[HSE06@PBE] β-quartz O2Si, -1% uniaxial strain along [0001]: calculated band gap = 7.54 eV [expt.: unstrained O2Si (α-quartz, P3121): band gap 8.9 eV]
[DFT-LDA] N5Sc4Y in R-3m: calculated band gap = 0.00 eV
[DFT (PBEsol)] N2NbV in P3m1: calculated band gap = 0.00 eV
[DFT-LDA] F2OSn2 in C2/m, +0.8% biaxial strain in the (100) plane (remark: doubtful: the cell may not be fully relaxed): calculated band gap = 2.43 eV
[AM05+SOC] tiemannite (HgSe): calculated band gap = 0.00 eV [expt.: band gap 0.0 eV (zero-gap material)]
[DFT-LDA] CaMgHf2P4 in P4/mmm, +2.25% shear strain between [110] and [001]: calculated band gap = 0.00 eV
[GLLB-SC] Cd3S2Se2Zn in Pm: calculated band gap = 1.53 eV
[r2SCAN meta-GGA] Ca3GeS in Imma, -4.5% uniaxial strain along [010], other dimensions held: calculated band gap = 0.84 eV
[RPBE] HfNiSi in F-43m, +2.25% uniaxial strain along [001], other dimensions held: calculated band gap = 0.63 eV
[DFT (PBEsol)] NaO3Sb in P4/mbm (remark: doubtful): calculated band gap = 0.70 eV [expt.: NaO3Sb (ilmenite, R-3): band gap 3.6 eV]
[PBE0@PBE] Bi2GeSb2Te7 in P3m1, -2.4% biaxial strain in the (0001) plane: calculated band gap = 0.97 eV
[r2SCAN meta-GGA] GeHf2O8Ti in P2: calculated band gap = 3.50 eV
[DFT (PBEsol)] AlInN2 in R-3m: calculated band gap = 1.93 eV [expt.: Al0.5In0.5N (alloy, wurtzite, P63mc): optical gap 2.56 eV (film, sputtered on sapphire, degenerate n-type 10^20-10^21 cm-3, Burstein-Moss shifted)]
[HSEsol] MoSe6Sn3Te2 in Pm: calculated band gap = 0.00 eV
[GW (G0W0@PBE)] CrSi2 in P6422: calculated band gap = 0.45 eV [expt.: band gap 0.35 eV]
[DFT (PBEsol)] Mg2Pb4S5Se in P3m1: calculated band gap = 1.21 eV
[r2SCAN meta-GGA] Cd8Se5Te3 in P3m1: calculated band gap = 0.59 eV
[PBEsol0] AlBN2 in P-6m2, at 1 GPa: calculated band gap = 4.08 eV
[r2SCAN meta-GGA] O6Sr2TiV in P4/mmm, +1.5% shear strain between [100] and [001]: calculated band gap = 0.00 eV
[DFT (PBEsol)] Al2CoIr in P4/mmm, +3.6% uniaxial strain along [001], other dimensions held: calculated band gap = 0.00 eV
[r2SCAN meta-GGA] NiZnZr6 in Pm-3: calculated band gap = 0.00 eV
[DFT (PBE)] BaSr2MgSi2O8 in P-3m1: calculated band gap = 4.81 eV
[HSE06@PBE] Sn2BiPCl2, sheet: calculated band gap = 1.00 eV
[DFT-LDA] GeSi3 in Fmm2, +2% biaxial strain in the (100) plane: calculated band gap = 0.00 eV
[BLYP] ScTaO4 in P-4m2, on the lattice of YTaO4: calculated band gap = 2.54 eV
[DFT-LDA] O3Y2 in P42/mcm: calculated band gap = 0.43 eV [expt.: O3Y2 (Ia-3): band gap 5.6 eV (approximate value)]
[DFT (PBEsol)] MnFe6Pt2Pd in P4mm: calculated band gap = 0.00 eV
[PBE0@PBE] PbFCl-type ClFSr, -1.5% uniaxial strain along [100]: calculated band gap = 8.07 eV
[PBE0@PBE] antiperovskite Ca3NBi in Pm-3m: calculated band gap = 1.92 eV
[DFT (PBEsol)] Fe5Ni in Cmmm, +1% uniaxial strain along [100], other dimensions held: calculated band gap = 0.00 eV
[r2SCAN meta-GGA] HfSi4TaW2 in Pm: calculated band gap = 0.00 eV
[PBE0@PBE] Bi2OSeCl2 in P-4m2: calculated band gap = 2.48 eV